Calculated properties

* dihafnium sulfide in P6₃/mmc, #194, (0001) in-plane biaxial strain of +0.75%: MS-B86bl density of states within about 0.2 eV of the Fermi energy 0.420 states/eV per atom, strain energy per atom 1.313 meV atom⁻¹, half-trace of the in-plane stress tensor (compression negative) 1.716 GPa
* AlGaIr₂ in P4/mmm, #123: DFT-r2SCAN stiffness matrix element C13 223.7 GPa, stiffness matrix element C33 304.7 GPa, stiffness matrix element C44 108.1 GPa, VRH Poisson's ratio 0.370, longitudinal sound speed in the polycrystalline material 4.861 km/s, transverse acoustic velocity vT in polycrystalline form 2.208 km/s
* KGaSi in P-6m2: r2SCAN0 theoretical smallest valence-to-conduction band gap at the same k-point 1.566 eV
* LaAuAl6 in P4/mmm: DFT-PBEsol stiffness matrix element C33 141.0 GPa, stiffness matrix element C44 50.90 GPa, VRH Poisson's ratio 0.290, longitudinal sound speed in the polycrystalline material 5.205 km/s, transverse acoustic velocity vT in polycrystalline form 2.830 km/s, ΘD (elastic) 347.4 K
* Cu2NiCo in P4/mmm: EAM (force field) B0 147 GPa
* Si2CN4 in Aea2, +2.4% uniaxial strain along [100]: DFT-HSE06 cell volume per atom 13 A^3/atom
* ZnHg₃Te₄ in Pm, #6, uniaxial strain ∥ [100]: -1.2%: PET-MAD-S 1.6+D3(BJ) (machine-learned potential) cell volume per atom 33 A^3/atom
* InAg₂Au in Pmmm, #47: DFT-r2SCAN cell volume per atom 18 A^3/atom
* chalcopyrite cadmium tin diarsenide, uniaxial strain ∥ [110]: +2%: r2SCAN+D3(BJ) cell volume per atom 28 A^3/atom
* rubidium auride in Fm3̄m, #225: DFT-HSE06 cell volume per atom 46 A^3/atom [observed: RbAu (Pm-3m): volume 34.41 Å³/atom (293 K, diffraction)]
* Mg3Zn2O5 in I4/mmm, at 12 GPa: DFT-HSE06 theoretical smallest valence-to-conduction band gap at the same k-point 5.418 eV
* Sc₂SiGe in Pm, #6: PET-OMAD-S (machine-learned potential) ω_max(Γ) of the simulation cell 353.9 cm⁻¹, mixing energy relative to ScSi and ScGe in the Cmcm structure 7.657 meV atom⁻¹
* In₃Zr₂Mg in P4/mmm, #123: DFT-r2SCAN density of states within about 0.4 eV of the Fermi energy 0.502 states/eV per atom, ω_max(Γ) of the simulation cell 226.7 cm⁻¹
* Ge₉Si in I4̄, #82: r2SCAN+SOC electron effective mass 0.13 m₀
* Na₃Rb₂CsAs₂ in R3̄m, #166: DFT-HSE06 ω_max(Γ) of the simulation cell 271.8 cm⁻¹
* CaSrBaB₂O₆ in Cm, #8: DFT-PBEsol electron effective mass 0.60 m₀
* LaSr₂Ba in P4/mmm, #123: DFT-PBEsol cell volume per atom 48 A^3/atom
* Bi₂BeK₃Cs in R3m, #160: DFT-PBEsol E_form -0.3 eV atom⁻¹
* zinc monoxide, applied [11̄00]–[112̄0] shear of +5.4%: DFT-HSE06 theoretical E_gap 2.4 eV [observed: unstrained ZnO (P63mc): band gap 3.44 eV]
* Ag₂MgGeS₄ in P4̄2m, #111: DFT-PBEsol (remark: without LO-TO splitting) top zone-centre optical mode 351 cm⁻¹
* SnMn₅ in Cmmm, #65: DFT-PBEsol (remark: without LO-TO splitting) top zone-centre optical mode 298 cm⁻¹
* InGa2N2As in P3m1, at 5 GPa: PET-OMat-S (machine-learned potential) minimum optical phonon frequency ω_min at the Γ point (imaginary modes negative) 53.47 cm⁻¹
* Pt₈Mn in I4/mmm, #139, applied [100]–[001] shear of +4.5%: HISS net magnetization 0.9 μ_B/atom
* Hg₃SSeTe in Cm, #8: DFT (LDA) (remark: doubtful: it includes the strain energy of another functional's geometry) E_form -0.1 eV atom⁻¹